Computed values

Ga2 O7 Si2 (C2/m) by SevenNet-0 (machine-learned potential) (remark: without LO-TO splitting) → highest Γ-point phonon frequency 1170 cm^-1
LuScO2BrCl (Pmm2) by rVV10 (remark: doubtful) → hole conductivity effective mass (directional harmonic mean) 1.010 mₑ
Ba3 Zn2 (P-3m1) by PBEsol → ab-plane ρ × λ 15.32 10⁻¹⁶ Ω m², bulk resistivity × MFP, c direction 21.98 10⁻¹⁶ Ω m², νH 0.266, longitudinal wave speed cL in a polycrystal 2.560 km s⁻¹, polycrystalline transverse sound velocity 1.445 km s⁻¹, elastic Debye temperature θD 142.5 K
As2 Bi3 La6 Sb1 (C2/m), at 3 GPa by r2SCAN (remark: without LO-TO splitting) → highest Γ-point phonon frequency 159 cm^-1
Hf3 N4 (C2/m) by HSE06 → calculated band gap Eg 1.90 eV [experiment: Hf3 N4 (I-43d): band gap 2.05 eV (soft X-ray absorption and emission spectroscopy)]
10H-SiC (P3m1), +0.5% biaxial strain in the (10-10) plane by PBEsol → calculated band gap Eg 1.82 eV [experiment: unstrained SiC (4H, P63mc): band gap 3.28 eV (300 K)]
Ag1 Al4 Au4 Sr2 Zn1 (C2/m), at 0.5 GPa by PET-MAD-S 1.6 (machine-learned potential) (remark: without LO-TO splitting) → highest Γ-point phonon frequency 298 cm^-1
Ba1 In1 Pt1 Sn2 (Imm2) by LDA (remark: doubtful: it includes the strain energy of another functional's geometry) → ΔEf -0.71 eV per atom
Cd2 Hg1 Se4 Zn1 (Amm2) by LDA → atomic volume 26.2 Å³/atom
B1 Ga3 P4 (R3m), at 20 GPa by GFN1-xTB (tight binding) → atomic volume 16.9 Å³/atom
Au1 Ga1 Hf1 (F-43m), +2% biaxial strain in the (001) plane by PBEsol0 → calculated lowest direct band-gap energy E_dir 1.771 eV
Al1 As1 In3 Sb3 (Cm) by PBE0 → calculated lowest direct band-gap energy E_dir 1.260 eV
As1 B2 In3 Sb4 (R3m) by r2SCAN → ΔEf 0.20 eV per atom
Ni1 Pd3 V8 (C2/m) by PBEsol → atomic volume 13.1 Å³/atom
Pb1 S3 Se1 Sn2 Zn1 (Cm) by r2SCAN → average S nearest-neighbor distance 2.406 Å, average Se nearest-neighbor distance 2.515 Å
Ca3MgO (Pm-3m) by HISS → electronic density of states near the Fermi level (within about 0.2 eV) 0.358 states/eV per atom
Al1 Ga1 In3 Sb5 (R3m) by r2SCAN → atomic volume 32.7 Å³/atom
Al5 As1 Bi2 P2 (I-4m2) by HISS (remark: without LO-TO splitting) → highest Γ-point phonon frequency 433 cm^-1
CuNb2Sb3 (P-4m2), +1.5% uniaxial strain along [001] by r2SCAN → electronic density of states near the Fermi level (within about 0.2 eV) 0.572 states/eV per atom, total energy per atom referenced to zero strain 2.567 meV atom⁻¹, longitudinal stress in uniaxial tension (+) or compression (−) 2.705 GPa
N2 V1 W1 (P-62m) by LDA → electronic density of states near the Fermi level (within about 0.4 eV) 0.464 states/eV per atom
Au1 Rh1 (P-6m2), on the lattice of IrRh by r²SCAN+rVV10 (remark: doubtful) → average Fermi velocity 3.703 10⁵ m/s
Sn2Ge2Se3Te (Pm), +3% uniaxial strain along [010] by rVV10 (remark: without LO-TO splitting) → highest Γ-point phonon frequency 189 cm^-1
Cd3 S2 Te1 (I-4m2) by HSE06 → lattice constant a 4.334 Å, c-axis length 18.21 Å, density ρ 5.137 g/cm3, mean nearest-neighbor separation 2.612 Å, average distance from S to its 4 nearest neighbors 2.576 Å
CoNi3Cu2Sn2 (Fmmm) by r2SCAN → electronic density of states near the Fermi level (within about 0.2 eV) 0.419 states/eV per atom
Al1 As1 In2 P2 (I-4m2), +1.6% biaxial strain in the (001) plane, other dimensions held by LDA → total energy per atom referenced to zero strain 6.051 meV atom⁻¹, average of the two in-plane principal stresses (tension taken as positive) 2.409 GPa
TiHfNbC3 (Imm2) by HSE12s → electronic density of states near the Fermi level (within about 0.2 eV) 0.208 states/eV per atom
C5 Hf3 N1 V3 (P4/mmm) by HSE06 (remark: doubtful) → atomic volume 10.8 Å³/atom
Be1 Mg3 S4 (Cm) by r²SCAN+D3(BJ)-ATM (remark: doubtful) → conduction-band effective mass 0.48 mₑ
Zr5Al (Cmmm) by LDA (VWN) (remark: doubtful: the average over energy may be far from the value at the Fermi level itself, and can even change the other way) → electronic density of states near the Fermi level (within about 0.2 eV) 1.135 states/eV per atom
Cs2 F5 O1 V1 (I4mm) by r²SCAN+D3(BJ)-ATM (remark: without LO-TO splitting) → highest Γ-point phonon frequency 964 cm^-1
Ru3As2P10 (P1) by PBEsol → polycrystalline transverse sound velocity 4.386 km s⁻¹, elastic Debye temperature θD 575.5 K
BeHgZnS3 (Imm2), -1.5% biaxial strain in the (100) plane by PBEsol → total energy per atom referenced to zero strain 3.791 meV atom⁻¹, average of the two in-plane principal stresses (tension taken as positive) -2.115 GPa